{"formula": "KLaTi2O6", "sg": "P4/mmm", "case": "+3.6% shear strain between [100] and [001]", "xc": "PBEsol", "remark": "without LO-TO splitting", "highest-frequency Γ mode without LO–TO splitting [cm⁻¹]": 736}
{"formula": "In₂STe₂", "sg": "R3m", "xc": "LDA", "total density of states (TDOS) at EF [states/eV per atom]": 0.369}
{"formula": "ScSbSeTe₂", "case": "nanosheet, +2% biaxial strain in its plane", "xc": "r2SCAN", "remark": "doubtful", "E_vac − E_VBM [eV]": 5.57}
{"formula": "TiNbCr₂C₂", "sg": "P4mm", "case": "on the lattice of TiWCr2C2", "xc": "LDA", "density of states within about 0.2 eV of the Fermi energy [states/eV per atom]": 0.418}
{"formula": "GeS", "sg": "R3m", "measured": "GeS (orthorhombic, Pnma): band gap = 1.65 eV (direct)", "xc": "optB88-vdW", "calculated Eg [eV]": 0.68}
{"formula": "GeSe (germanium selenide)", "case": "nanosheet, +3.2% biaxial strain in its plane", "xc": "PBEsol", "average nearest-neighbor distance [Å]": 2.496, "vertical distance between the top and bottom atoms [Å]": 2.571, "shortest Se–neighbor distance in the first coordination shell [Å]": 2.496, "first-shell Se bond distance (max.) [Å]": 2.683}
{"formula": "SnGe₄C", "sg": "C2", "xc": "optB88-vdW", "formation energy per atom [eV/atom]": 0.49}
{"formula": "Cu₂Sb₂Se₅", "case": "nanosheet, -1% biaxial strain in its plane", "xc": "PBE", "workfunction [eV]": 4.92}
{"formula": "Mg₃ZnO₄", "sg": "Pm-3m", "case": "-1% biaxial strain in the (001) plane", "xc": "LDA", "remark": "doubtful", "lowest ω_opt(Γ) (< 0 if imaginary) [cm⁻¹]": 182.0}
{"formula": "CdZnTiSe₄", "sg": "I-4", "case": "-3% biaxial strain in the (001) plane", "xc": "PBEsol", "volume [Å³ per atom]": 24.6}
{"formula": "InAlN₂", "sg": "Pmn2₁", "case": "at 3 GPa", "xc": "MACE-MPA-0 (machine-learned potential)", "volume [Å³ per atom]": 12.8}
{"formula": "GaAl3PSbAs2", "sg": "Amm2", "case": "+3.6% biaxial strain in the (001) plane, other dimensions held", "xc": "HSE06@PBE", "calculated Eg [eV]": 1.07}
{"formula": "AgBiMn₂O₆", "sg": "Cmmm", "xc": "PBE+U", "largest local magnetic moment (spin contribution) [Bohr magnetons]": 3.560}
{"formula": "Co7Ge2Si2", "sg": "P3m1", "xc": "LDA", "formation energy per atom [eV/atom]": -0.31}
{"formula": "Sn3GeO8", "sg": "Immm", "case": "+1.5% biaxial strain in the (100) plane", "xc": "PBEsol", "volume [Å³ per atom]": 11.7}
{"formula": "Al8P3As5", "sg": "R3m", "xc": "PBEsol", "a [Å]": 3.961, "lattice parameter c [Å]": 77.62, "mass per unit volume [g/cm³]": 3.228, "average nearest-neighbor distance [Å]": 2.410, "shortest As–neighbor distance in the first coordination shell [Å]": 2.439, "first-shell As bond distance (max.) [Å]": 2.458}
{"formula": "Pb₂SnTiO₆", "sg": "P2₁/c", "case": "+3% biaxial strain in the (001) plane", "xc": "LDA", "directionally averaged hole effective mass (harmonic mean) [m_0]": 0.855}
{"formula": "K₃MoF₆ (potassium hexafluoromolybdate(III))", "sg": "Fm-3m", "case": "at 10 GPa", "xc": "HSE06@PBE", "calculated Eg [eV]": 3.29}
{"formula": "Re2S2SeTe", "sg": "P3m1", "xc": "PBE+D3(BJ)", "density of states within about 0.2 eV of the Fermi energy [states/eV per atom]": 0.724, "spin polarization around the Fermi energy [%]": 13.04, "largest local magnetic moment (spin contribution) [Bohr magnetons]": 0.460}
{"formula": "PdTaNbSe₆", "case": "nanosheet, on the lattice of PdTaNbS6", "xc": "PBE", "density of states within about 0.2 eV of the Fermi energy [states/eV per atom]": 0.193}
{"formula": "TiMoPt3Co3", "sg": "P-4m2", "case": "on the lattice of TiMoRu3Co3", "xc": "PBEsol", "calculated Eg [eV]": 0.00}
{"formula": "SnGeS₂", "sg": "Pmn2₁", "case": "+4.5% shear strain between [001] and [010]", "xc": "GW (G0W0@PBE)", "calculated Eg [eV]": 0.98}
{"formula": "PbHfS₃", "sg": "Pnma", "case": "-1% uniaxial strain along [010]", "measured": "unstrained PbHfS3 (Pnma): volume = 23.40 Å³/atom (diffraction)", "xc": "PBEsol", "volume [Å³ per atom]": 22.6}
{"formula": "MgCd₂MnS₄", "sg": "Pm", "case": "+5.4% shear strain between [100] and [001]", "xc": "r2SCAN", "calculated Eg [eV]": 1.65}
{"formula": "Fe₃NiB₄", "sg": "Pmn2₁", "case": "+2.25% biaxial strain in the (100) plane, other dimensions held", "xc": "PBEsol", "average nearest-neighbor distance [Å]": 1.963, "shortest B–neighbor distance in the first coordination shell [Å]": 1.792, "first-shell B bond distance (max.) [Å]": 1.806}
{"formula": "TaNbN₂", "sg": "P-6", "case": "-1.6% biaxial strain in the (0001) plane", "xc": "PBE", "density of states within about 0.4 eV of the Fermi energy [states/eV per atom]": 0.138, "E_strained − E_unstrained [meV per atom]": 12.08, "avg. in-plane stress (+ = tension) [GPa]": -10.29}
{"formula": "tetragonal sodium alanate", "xc": "PBE", "lowest ω_opt(Γ) (< 0 if imaginary) [cm⁻¹]": 121.9, "average electronic part of the relative permittivity": 3.223, "polarization-averaged long-wavelength refractive index": 1.795, "ne − no": 0.042}
{"formula": "ScNbO4", "sg": "P21", "xc": "PBE", "mass per unit volume [g/cm³]": 5.009, "average nearest-neighbor distance [Å]": 2.012, "a [Å]": 5.069, "b-axis lattice constant [Å]": 5.087, "lattice parameter c [Å]": 5.270, "conventional unit cell angle β [degrees]": 99.95}
{"formula": "Ti₂SiGe₃", "sg": "C2", "case": "+1% uniaxial strain along [001]", "xc": "SCAN", "density of states within about 0.2 eV of the Fermi energy [states/eV per atom]": 0.349}
{"formula": "Ba2ZrSnO6", "sg": "Fm-3m", "measured": "BaZr0.5Sn0.5O3 (alloy, Pm-3m): band gap = 4.2 eV (UV-vis diffuse reflectance at room temperature)", "xc": "GW (G0W0@PBE)", "calculated Eg [eV]": 5.93}
{"formula": "tau-manganese aluminum", "sg": "P4/mmm", "xc": "LDA (VWN)", "net magnetization [μ_B/atom]": 1.15}
{"formula": "Cd2AsI", "sg": "R3m", "xc": "optB88-vdW", "formation energy per atom [eV/atom]": -0.38}